When C2H6N4O2 (P21/c) is calculated with HSE06+D3, the cell parameter a is 5.284 Å, the cell parameter along the b axis is 3.847 Å, the c-axis lattice parameter is 12.14 Å, the theoretical density is 1.696 g/cc, the mean nearest-neighbour (NN) spacing is 1.085 Å and the interaxial angle β in the conventional cell is 110.4 deg. As measured, it has a = 3.622, b = 6.832, c = 9.129 Å (296 K, X-ray diffraction, on the paper's own axes).